First-principles data

With r2SCAN, we obtain for zircon-type BiO₄V a cell volume per atom of 14.3 Å3/atom. When it is measured, the volume is 14.63 Å³/atom (diffraction). With r2SCAN, we obtain for a (011̄8)-oriented Bi₁₂Ca₁₆S₂₀Sc₁₅Ta surface in R3m, #160 (remark: on the Ca7Bi4Sc5S10 side of (01−18), next to Bi and Sc) a dissociative adsorption barrier of gas-phase H₂ (r2SCAN) of 1.34 eV, a r²SCAN barrier height ΔE‡ for dissociating adsorbed H₂ of 1.76 eV and a r²SCAN transition state energy for dissociative chemisorption of H₂ of 1.34 eV. Calculations on CsGaHfSi₉Te₂Ti₄Zr in Pmm2, #25 with r2SCAN+rVV10 yield a crystal density of 5.68 g/cc, a formation energy with respect to competing phases of 64 meV/atom, an energy of cohesion of 5.13 eV atom⁻¹ and a DOS at the Fermi level of 0.23 per eV per atom. Calculations on inverse Heusler CoMn₂Si in F4̄3m, #216 with r2SCAN yield a net magnetic moment μ of 0.75 μB per atom. Calculations on C15 CaPt₂ with r2SCAN yield a net magnetic moment μ of 0.00 μB per atom. Calculations on Hg₄Ta₁₃Ti₃ in Pmm2, #25 with PBEsol yield a bulk elastic modulus of 155 GPa. With r2SCAN, we obtain for AcAl₂ in Imma, #74 a cell volume per atom of 26.2 Å3/atom. Calculations on Ba₂O₄Th in Pbam, #55 with r2SCAN yield an enthalpy of formation of -3.40 eV atom⁻¹. Calculations on a (011̄2)-oriented CoGaSn surface in R3̄m, #166 (no spin) with r2SCAN (remark: perhaps lowered by a distortion) yield a surface energy σ of 0.93 J/m². Calculations on CaS₂Yb in R3̄m, #166 with HSE06 yield a computed VBM–CBM gap of 1.16 eV. Calculations on CsPrS2 in P63/mmc with HSEsol (remark: 4f levels left out) yield a computed VBM–CBM gap of 2.98 eV. Calculations on In₂Ni₄O₁₂RhRu in R3, #146 with r2SCANh yield a net magnetic moment μ of 0.15 μB per atom. With PBEsol, we obtain for Ag₂AuSn in Pmmn, #59 an enthalpy of formation of -0.09 eV atom⁻¹. With r2SCAN, we obtain for Cu2Re3N6 in P63/mcm a cell volume per atom of 11.5 Å3/atom. Calculations on Mo₇S₁₃ in Pmma, #51 with r2SCAN+D4, with faces that a learned potential relaxed and DFT didn't yield an E_f (5 nm NP, from slabs relaxed by MLIP, not DFT) of -0.781 eV atom⁻¹. Calculations on Ir₆O in P3̄m1, #164 with r2SCAN yield a computed VBM–CBM gap of 0.00 eV.